DFT results

WSSe, isolated sheet, biaxial strain ε_∥ = +1.6% by HSE06@PBE (remark: doubtful) => electron affinity (EA) 4.1 eV
Ga4ScAlN6 (Cm), -1.2% uniaxial deformation along [001] by DFT-PBE (remark: doubtful) => hole effective mass (harmonic mean over directions) 0.752 m₀
Al4P2AsSb (Cm) by PET-OMat-S (machine-learned potential) => elastic Debye temperature θ_D 400.6 K
MoPt (P-6m2), -3% biaxial strain parallel to (0001), zero out-of-plane strain by DFT (LDA) => density of states N(E) averaged over approximately E_F ± 0.2 eV 0.718 states/eV per atom, average electron speed at the Fermi level 6.079 10⁵ m/s
MgO (Pm-3n) by DFT (LDA) => energy difference ΔE with respect to the P63/mmc phase 158.5 meV/atom
NaAuF4 (I4/mcm), under biaxial strain of +1% in the (110) plane by DFT-PBE => strain energy 0.516 meV/atom, mean biaxial stress (tension positive) 0.594 GPa
10H-ZnS (P63mc), +1% biaxial strain in the (0001) plane by DFT-PBEsol => atomic volume 19 Å³ per atom [experimental value: unstrained ZnS (10-layer polytype, P63mc): volume = 19.76 Å³/atom (diffraction)]
BiScSeTe2 (R3m) by PBE+D3(BJ) => atomic volume 29 Å³ per atom